First-principles data

r2SCAN meta-GGA gives a Pb-on-Sb substitution in Bi2SbSe3 (P-3m1) (1 out of 4) a density of states within about 0.4 eV of the Fermi level of 0.510 states/eV per atom.
r²SCAN+rVV10 predicts that rock-salt VC (Fm-3m) has a density of states within about 0.4 eV of the Fermi level of 0.546 states/eV per atom.
LAK gives a neutral Si monovacancy (next to 4 Si) in ordered Si0.5Ge0.375Sn0.125 (P3m1) (supercell of 32 atoms) a density of states within about 0.4 eV of the Fermi level of 0.169 states/eV per atom.
GGA-PBEsol gives hexagonal Laves phase CaMg2 a density of states within about 0.4 eV of the Fermi level of 0.669 states/eV per atom.
GGA-PBEsol predicts that a Zr-on-Cr substitution in rock-salt CrN (Fm-3m) (1 out of 16) (remark: not the ground state) has a density of states within about 0.4 eV of the Fermi level of 0.914 states/eV per atom, a spin polarisation near the Fermi level of 51.64 %, a net spin moment of the cell of 30.91 μB and a largest spin moment on one atom of 1.784 μB.
GGA-PBEsol predicts that LaPd5 (P6/mmm) has a density of states within about 0.4 eV of the Fermi level of 0.718 states/eV per atom.
r2SCAN meta-GGA predicts that InBi (P4/nmm) (under +0.5% of biaxial strain in the (001) plane) has a density of states within about 0.4 eV of the Fermi level of 0.329 states/eV per atom.
GGA-PBEsol gives Sn2GeC (P-4m2) a density of states within about 0.4 eV of the Fermi level of 0.206 states/eV per atom, a highest zone-centre vibration of the computed cell of 473.7 cm⁻¹ and an energy of mixing from SnGe and SnC in the F-43m structure of 239.3 meV/atom.
GGA-PBE gives RhAl3 (Pm-3m) a density of states within about 0.4 eV of the Fermi level of 0.309 states/eV per atom.
GGA-PBEsol predicts that LaFe4Sb12 (Im-3) (remark: doubtful) has a density of states within about 0.4 eV of the Fermi level of 0.372 states/eV per atom.
PBE+D3(BJ) predicts that W substituting for Mo in TaMoS4 (P-6m2) (1 in 4) has a density of states within about 0.4 eV of the Fermi level of 0.330 states/eV per atom.
GGA-PBEsol gives a Fe-on-Co substitution (6-fold site) in CaCu5-type YCo5 (10% Fe substitution) a density of states within about 0.4 eV of the Fermi level of 1.253 states/eV per atom, a spin polarisation near the Fermi level of -66.94 %, a net spin moment of the cell of 15.42 μB and a largest spin moment on one atom of 2.493 μB.
PBE+D4 gives a C-on-P substitution in K4PCl (R-3m) (1 out of 4) (remark: doubtful) a density of states within about 0.4 eV of the Fermi level of 0.309 states/eV per atom.
GGA-PBEsol predicts that ZrTaSe2Te2 (P2/m) has a density of states within about 0.4 eV of the Fermi level of 0.488 states/eV per atom.
GGA-PBEsol gives a Ga-on-Sn substitution (site 3 of 3) in ordered Ge0.625Sn0.375 (Pm) (8.33% Ga substitution) a density of states within about 0.4 eV of the Fermi level of 0.116 states/eV per atom.
r2SCAN meta-GGA gives ThCoSi3 (I4mm) a density of states within about 0.4 eV of the Fermi level of 0.328 states/eV per atom.
rev-vdW-DF2 predicts that W substituting for Nb in Nb2AlC MAX phase (P63/mmc) (1 in 16) has a density of states within about 0.4 eV of the Fermi level of 0.370 states/eV per atom.
GGA-PBE predicts that Mg5Hg3 (P63/mcm) has a density of states within about 0.4 eV of the Fermi level of 0.322 states/eV per atom.
GFN1-xTB (tight binding) gives a N-on-O substitution (5-fold site) in Ti4O5 (I4/m) (1 out of 20) a density of states within about 0.4 eV of the Fermi level of 1.781 states/eV per atom.
optB86b-vdW gives a Sc-on-Hf substitution in AlB2-type HfB2 (1 out of 8) a density of states within about 0.4 eV of the Fermi level of 0.099 states/eV per atom.
GGA-PBE predicts that L10 AgAu (P4/mmm) has a density of states within about 0.4 eV of the Fermi level of 0.277 states/eV per atom, a Drude plasma energy (mean over directions) of 8.409 eV, a Drude plasma energy (in the basal plane) of 8.543 eV, a Drude plasma energy (along c) of 8.136 eV, a resistivity times mean free path, ρλ (mean over directions) of 9.295 10⁻¹⁶ Ω m² and a resistivity times mean free path, ρλ (in the basal plane) of 8.867 10⁻¹⁶ Ω m². In the lab, Au0.5Ag0.5 (alloy, Fm-3m) shows a plasma energy of 9.02 eV (film, Drude term of a Drude plus two-critical-point model).
GGA-PBE predicts that I substituting for S (next to 3 Sb) in SbNbS4 (P-6m2) (1 in 16) has a density of states within about 0.4 eV of the Fermi level of 0.554 states/eV per atom.
GGA-PBEsol gives an As-on-Si substitution (next to 6 Co, 1 Ru and 6 Si) in Co3RuSi4 (R3) (1 out of 16) (remark: doubtful) a density of states within about 0.4 eV of the Fermi level of 0.490 states/eV per atom and a spin polarisation near the Fermi level of -18.08 %.
r2SCAN meta-GGA gives an As-on-S substitution (site 1 of 3) in a sheet of TaSn2S3Se3 (1 out of 9) a density of states within about 0.4 eV of the Fermi level of 0.163 states/eV per atom.
GGA-PBE gives a Ga-on-Si substitution in LaRu3Si2 (P6/mmm) (8.33% Ga substitution) a density of states within about 0.4 eV of the Fermi level of 0.813 states/eV per atom.
PBE+D3(BJ) predicts that a Te-on-Se substitution (next to 2 Sn and 1 Zr) in ZrSnSe4 (P2/m) (1 out of 16) has a density of states within about 0.4 eV of the Fermi level of 0.268 states/eV per atom.
GFN1-xTB (tight binding) predicts that TiMoS4 (P-6m2) (remark: doubtful: it relaxed to a cell whose proportions differ from the given one's by over 8%) has a density of states within about 0.4 eV of the Fermi level of 0.436 states/eV per atom.
GGA-PBEsol predicts that a neutral vanadium monovacancy (6-fold site) in Ta3V3B4 (P2/m) (supercell of 30 atoms) has a density of states within about 0.4 eV of the Fermi level of 0.466 states/eV per atom.
GGA-PBE gives a neutral Se-on-Si antisite in a sheet of HgSiCSe (biaxial strain ε∥ = +1.5%, cell size 36 atoms) a density of states within about 0.4 eV of the Fermi level of 0.243 states/eV per atom.
SCAN gives Sc6FeSb2 (P-62m) a density of states within about 0.4 eV of the Fermi level of 0.892 states/eV per atom.
PBE+D3(BJ) predicts that a Bi-on-S substitution in NbSTe (P-6m2) (1 out of 8) has a density of states within about 0.4 eV of the Fermi level of 0.794 states/eV per atom.
GGA-PBE gives an Al-on-Zn substitution in Pt6ZnSn (P4/mmm) (1 out of 4) a density of states within about 0.4 eV of the Fermi level of 0.610 states/eV per atom.